{"formula": "1T-palladium ditelluride", "xc": "DFT-r2SCAN", "resistivity at 300 K of a square wire 8 nm wide in r2SCAN [μΩ cm]": 39.8}
{"formula": "LiInBr₄", "sg": "I-4", "xc": "r2SCAN+rVV10", "static dielectric constant": 5.0}
{"formula": "CaTlBi", "sg": "F-43m", "xc": "DFT-r2SCAN", "formation energy [eV/atom]": -0.44}
{"formula": "cubic K2SnBr6", "sg": "Fm-3m", "xc": "DFT-r2SCAN", "calculated band gap [eV]": 1.62}
{"formula": "MoCrB₂", "sg": "I4₁md", "xc": "DFT-PBE", "volume [Å³/atom]": 9.4}
{"formula": "NaGeClF₂", "sg": "P2₁/m", "xc": "DFT-HSE06", "calculated band gap [eV]": 4.20}
{"formula": "Sn₂AsSe", "sg": "R-3m", "xc": "DFT-PBEsol", "volume [Å³/atom]": 24.6}
{"formula": "ordered Rb₀.₅K₀.₅Te", "sg": "P-62m", "xc": "r2SCAN+rVV10", "formation energy [eV/atom]": -1.00}
{"formula": "Hg₈Sb₃O₄F₁₅", "sg": "P1", "xc": "DFT-r2SCAN", "volume [Å³/atom]": 20.1}
{"formula": "Ni₂InSb", "sg": "Pmma", "xc": "DFT-r2SCAN", "net magnetic moment [μB/atom]": 0.00}
{"formula": "RaIrSb", "sg": "P213", "xc": "PBEsol with the coupling to phonons", "Sommerfeld coefficient γ [mJ/(mol K²)]": 2.02}
{"formula": "HfI₃ (hafnium(III) iodide)", "sg": "P6₃/mcm", "xc": "r2SCAN+D4", "net magnetic moment [μB/atom]": 0.00}
{"formula": "Hf₂Se (dihafnium selenide)", "sg": "P6₃/mmc", "xc": "r2SCAN+rVV10", "density [g/cm³]": 11.68, "energy above competing phases [meV/atom]": -40, "cohesive energy [eV/atom]": 6.31, "states at Fermi level [per eV per atom]": 0.35}
{"formula": "K₂PdBi", "sg": "Cmcm", "xc": "r2SCAN+rVV10", "remark": "the magnetic order is undecided", "net magnetic moment [μB/atom]": 0.10}
{"formula": "K₄CuO₂I", "sg": "Ama2", "xc": "DFT-r2SCAN", "formation energy [eV/atom]": -1.25}
{"formula": "ThPd₃", "sg": "Pm-3m", "xc": "DFT-r2SCAN", "formation energy [eV/atom]": -0.91, "experimental value": "ThPd3 (P63/mmc): formation enthalpy = -344.4 kJ/mol, or -0.8924 eV/atom (high-temperature direct synthesis calorimetry)"}
{"formula": "K₂CN₂ (dipotassium cyanamide)", "sg": "P6₃mc", "xc": "DFT-r2SCAN", "density [g/cm³]": 1.98, "cohesive energy [eV/atom]": 4.30}
{"formula": "Ca₃SbF₄", "sg": "P4/mmm", "xc": "r2SCAN+rVV10", "width of the clear window above the lowest plasmon [eV]": 1.34, "width of the hyperbolic range of photon energy [eV]": 2.13, "chroma C*": 78, "lightness L*": 78, "redness a*": -7, "yellowness b*": 77}
{"formula": "BiCl", "sg": "C2/m", "xc": "r2SCAN+rVV10", "binding energy of chains [meV/Å]": 245}
{"formula": "LaMg₂Ag₂", "sg": "I4/mmm", "xc": "DFT-r2SCAN", "volume [Å³/atom]": 23.9}
{"formula": "SrHgTl2", "sg": "Cmcm", "xc": "DFT-r2SCAN", "volume [Å³/atom]": 29.6}
{"formula": "Lu₂InGa₃O₉", "sg": "P6₃cm", "xc": "DD-r2SCANH with spin-orbit coupling", "excess of the least direct gap over the band gap by DD-r2SCANH [eV]": 0.00}
{"formula": "α-BIBO", "case": "gap: HSE06, wavelength: 589, thickness: 500", "xc": "HSE06 (with PBE's spin-orbit coupling added)", "calculated excess of the least direct gap over the band gap with spin-orbit coupling [eV]": 0.33}
{"formula": "ZrCuSi", "sg": "Pnma", "xc": "r2SCAN+rVV10", "density [g/cm³]": 6.61, "energy above competing phases [meV/atom]": -33, "cohesive energy [eV/atom]": 5.70, "states at Fermi level [per eV per atom]": 0.39}
{"formula": "TaO(PO₄) (tantalum oxide phosphate)", "sg": "Cc", "xc": "B3LYP", "calculated least direct gap [eV]": 5.61, "density [g/cm³]": 5.21}
{"formula": "SrBiI", "sg": "P2₁/m", "xc": "r2SCAN+rVV10", "density [g/cm³]": 6.62, "cohesive energy [eV/atom]": 3.33, "states at Fermi level [per eV per atom]": 0.048}
{"formula": "NaGa₄", "sg": "I4/mmm", "case": "wavelength: 221, thickness: 10", "xc": "DFT-r2SCAN", "least plasma energy over polarisations [eV]": 2.91, "ratio of the second-greatest to the greatest of the three principal plasma energies": 1, "reflectance at 221 nm [%]": 73, "plasmonic quality −ε1/ε2 at 221 nm": 1.94, "lightness L*": 82, "redness a*": 1}
{"formula": "CsHfF₅", "sg": "P4/m", "xc": "r2SCAN+rVV10", "density [g/cm³]": 4.77, "energy above competing phases [meV/atom]": 99, "cohesive energy [eV/atom]": 5.52}
{"formula": "CsGaO₂", "sg": "I-42d", "xc": "DFT-r2SCAN", "static dielectric constant": 11.3}
{"formula": "LiYPt₂As₂", "sg": "P6₃/mmc", "xc": "DFT-r2SCAN", "volume [Å³/atom]": 17.5}
{"formula": "TlCl₃ (thallic chloride)", "sg": "C2/m", "xc": "r2SCAN, of the electrons alone, at long wavelengths", "birefringence": 0.167, "refractive index": 1.933}
{"formula": "LuRhSn", "sg": "P-62m", "case": "element: Sn", "xc": "PBEsol, harmonic", "lowest optical phonon at Γ (negative if imaginary) by PBEsol [cm⁻¹]": 78, "highest phonon at Γ without the LO shift by PBEsol [cm⁻¹]": 194, "lowest phonon among the waves that double the cell (negative if imaginary) by PBEsol [cm⁻¹]": 12, "most imaginary phonon (negative, or 0 if there is none) by PBEsol [cm⁻¹]": 0, "top of the phonon spectrum by PBEsol [cm⁻¹]": 210, "mean phonon frequency by PBEsol [cm⁻¹]": 120}